DFT results

1. SnGe3Si2N8 in Pm, shear strain of +1.5% between the [010] and [001] directions: PET-OMAD-S (machine-learned potential) strain energy 0.434 meV/atom, shear stress 0.629 GPa
2. Zn4InGaO7 in P63/mmc, +2.4% biaxial strain in the (0001) plane: PBE strain energy 9.616 meV/atom, average in-plane normal stress (+ tensile, − compressive) 5.166 GPa
3. Rb4HCl3 in P4/mmm, (100) biaxial strain, ε_∥ = -1.5%, ε_⊥ = 0: PBEsol+D3 strain energy 1.725 meV/atom, average in-plane normal stress (+ tensile, − compressive) -0.569 GPa
4. Cd4N6ICl in C2: PET-OMat-S (machine-learned potential) (remark: doubtful: it relaxed to a cell whose proportions differ from the given one's by over 8%) lowest zone-center optical phonon frequency (negative if imaginary) 13.69 cm^-1
5. BiFe2AlO6 in R3, biaxially strained by -0.8% in the (0001) plane: PBE magnetic moment per atom 0.0 Bohr magnetons per atom
6. LuSc5Ta2O14 in C2, (001) biaxial strain, ε_∥ = +3.6%, ε_⊥ = 0: PBEsol strain energy 27.69 meV/atom, average in-plane normal stress (+ tensile, − compressive) 10.03 GPa
7. TiNbCu4 in F-43m: vdW-DF-cx (remark: doubtful: it includes the strain energy of another functional's geometry) formation energy per atom 0.1 eV/atom
8. Pb2HfTiO6 in Pmm2: PBEsol lowest zone-center optical phonon frequency (negative if imaginary) -35.40 cm^-1
9. FeCoPt2B4 in Pm, biaxially strained by +0.8% in the (100) plane: MACE-MPA-0 (machine-learned potential) (remark: doubtful: it relaxed to a cell whose proportions differ from the given one's by over 8%) V/N 10 Å3/atom
10. Al8P7As in R3m, biaxially strained by -1.5% in the (0001) plane: PET-OMAD-S (machine-learned potential) V/N 20 Å3/atom
11. KBiRu2O6 in Imm2: HSE06 calculated energy band gap 0.0 eV
12. wurtzite GaP in P63mc: LDA bulk modulus 92 GPa; vs measured: GaP (zincblende, F-43m): bulk modulus 88.7 GPa
13. W2MoGeSi5 in Cm: rev-vdW-DF2 (remark: doubtful: it includes the strain energy of another functional's geometry) formation energy per atom -0.3 eV/atom
14. Ni2AlGe in Fm-3m: PET-OMat-S (machine-learned potential) (remark: without LO-TO splitting) highest-frequency Γ mode without LO–TO splitting 284 cm^-1
15. PdNi in P-3m1: LDA mean density of states in a window of roughly ±0.2 eV centred on E_F 1.991 states/eV per atom, average v_F 2.040 10⁵ m/s, DOS spin polarization near E_F -72.32 %, max. atomic spin moment m_s 0.791 Bohr magnetons
16. In2GaSb2As in Imm2: PBE+D2 formation energy per atom 0.1 eV/atom
17. In3GaSe4 in P3m1, -1% biaxial strain in the (0001) plane: PET-OMAD-S+D3(BJ) (machine-learned potential) V/N 26 Å3/atom
18. ZrSiC2 in P3m1: MACE-MPA-0 (machine-learned potential) formation energy per atom 0.0 eV/atom
19. ScInN2 in R-3m: PBE average ε_∞ 8.950
20. ScN in P63mc, at the lattice parameters of InN: PET-MAD-S 1.6 (machine-learned potential) bulk modulus 99 GPa; vs measured: ScN (Fm-3m): bulk modulus 221 GPa (powder, synchrotron XRD in a diamond anvil cell to 53.9 GPa)
21. ScCu2InO4 in C2/m, uniaxial strain ε = +1.5% along [001]: r2SCAN calculated energy band gap 1.5 eV
22. Hf3ZrO8 in P1, +2.25% shear strain between [010] and [001]: PBEsol conduction-band effective mass 1.35 mₑ
23. MgZn6Se7 in R3m, (0001) biaxial strain, ε_∥ = +1.6%, ε_⊥ = 0: PBE calculated minimum direct band gap 1.099 eV
24. Cd2Ge2SSeTe2 in Pmm2: PET-OMat-S (machine-learned potential) V/N 27 Å3/atom
25. HfZr3Si4 in Pm, at the lattice parameters of HfTi3Si4: LDA mean density of states in a window of roughly ±0.2 eV centred on E_F 0.222 states/eV per atom
26. SnP in P-3m1: PBEsol bulk modulus 49 GPa
27. zircon-type LuPO4: r²SCAN+rVV10 orientationally averaged effective hole mass (harmonic average) 2.598 mₑ
28. rutile SnO2: LDA V/N 12 Å3/atom; vs measured: volume 11.92 Å³/atom (diffraction)
29. HgZnSe2 in P63mc: MACE-MPA-0+D3(BJ) (machine-learned potential) bulk modulus 53 GPa
30. shandite Ni3Pb2S2, biaxially strained by -1% in the (0001) plane: r2SCAN out-of-plane strain ε_⊥ for the (0001) orientation 0.933 %
31. PbHg3SeTe3 in P4/mmm, external pressure of 1.5 GPa: PBEsol calculated energy band gap 0.0 eV
32. AlBN2 in Pmc21, uniaxial strain ε = +1% along [100]: PBEsol ε_s 11